DFT results

With mTASK, we obtain for C32H34N2O2S2 (space group P-1, #2) (at 4.5 GPa) (remark: doubtful) an average electron effective mass of 1.80 m_0.
With DD-r2SCANH, we obtain for LiLaF4 (space group P4/mmm, #123) a calculated minimum direct band gap of 11.93 eV.
With rVV10, we obtain for C52H46O4 (space group P-1, #2) (at 2 GPa) a lowest optical-branch frequency at the BZ center (negative for an imaginary mode) of 45.05 1/cm.
Calculations on AlGa2BN4 (space group P-6m2, #187) with HSE yield a calculated minimum direct band gap of 2.313 eV.
Calculations on SiSn (space group P3m1, #156) (-0.75% biaxial strain in the (0001) plane) with GGA-PBEsol yield a calculated band-gap energy of 0.36 eV.
With LAK, we obtain for IrBO3 (space group R-3c, #167) a calculated band-gap energy of 2.29 eV.
Calculations on α-NbO2 (space group I41/a) with HSE yield an a of 13.71 Å, a lattice parameter c of 5.937 Å, a volumetric mass density of 5.946 g/cm3, a ⟨dNN⟩ of 1.947 Å, a d_min(Nb–first shell) of 1.913 Å and a maximum first-shell bond length around niobium of 2.164 Å. When it is measured, a = 13.71, c = 5.985 Å (diffraction) and the density is 5.9 g/cm³ (X-ray).
Calculations on SnAgZr6 (space group Pm-3, #200) with WC yield a N(E) within ~0.2 eV of EF of 0.648 states/eV per atom.
With MS0, we obtain for GaCr (space group Pm-3m, #221) (+1.6% uniaxial strain along [111], other dimensions held) a magnetization M of 0.00 μB/atom.
With r²SCAN, we obtain for Mg4Hg3S3Te4 (space group R3m, #160) an E_form of -0.79 eV atom⁻¹.
With MACE-MPA-0 (machine-learned potential), we obtain for InNi2PtSc4 (space group R-3m, #166) an E_form of -0.63 eV atom⁻¹.
Calculations on Zn2In2O5 (space group P-3m1, #164) with AM05 yield an average electron effective mass of 0.19 m_0.
Calculations on Ge5Si8C (space group R3m) with GFN1-xTB (tight binding) yield a mean atomic volume of 21.1 A^3/atom.
Calculations on PdSrSb (space group P6_3/mmc, #194) with GGA-PBEsol yield a bulk modulus of 60 GPa.
With PET-MAD-S 1.6 (machine-learned potential), we obtain for Pt2NiSi3 (space group R3m) (-1% biaxial strain in the (11-20) plane) a mean atomic volume of 15.3 A^3/atom.
With PET-OMAD-S (machine-learned potential), we obtain for NbTaN (space group Cm, #8) (+0.75% biaxial strain in the (001) plane) a mean atomic volume of 13.3 A^3/atom.
With GGA-PBEsol, we obtain for HfTiO4 (space group P-421m) (+1% biaxial strain in the (001) plane) (remark: doubtful) an average electron effective mass of 3.01 m_0.
Calculations on Ru3WTi2Ta2 (space group P4mm, #99) with SevenNet-0 (machine-learned potential) yield a mean atomic volume of 15.8 A^3/atom.
With r²SCAN, we obtain for AlTlRh4Sc2 (space group P4/mmm, #123) an E_form of -0.91 eV atom⁻¹.
With GGA-PBEsol, we obtain for GaInP2 (space group Pmm2, #25) an E_form of 0.13 eV atom⁻¹.
Calculations on CuPd (space group Pnma, #62) with PET-OMat-S (machine-learned potential) yield an E_form of -0.11 eV atom⁻¹. In the lab, CuPd (Pm-3m) shows a formation enthalpy of -25.3 kJ/mol.
Calculations on MoSn2 (space group Fddd) with HSEsol yield a mean atomic volume of 20.0 A^3/atom.
With r²SCAN, we obtain for Ag6SeO6 (space group R-3, #148) (-2% biaxial strain in the (11-20) plane) an energy difference ΔE with respect to the unstrained lattice of 2.927 meV atom⁻¹ and an average in-plane stress (σxx + σyy)/2 (tensile > 0) of -1.617 GPa.
Calculations on PbAlCo (space group Pnma, #62) with WC yield a N(E) within ~0.4 eV of EF of 0.648 states/eV per atom.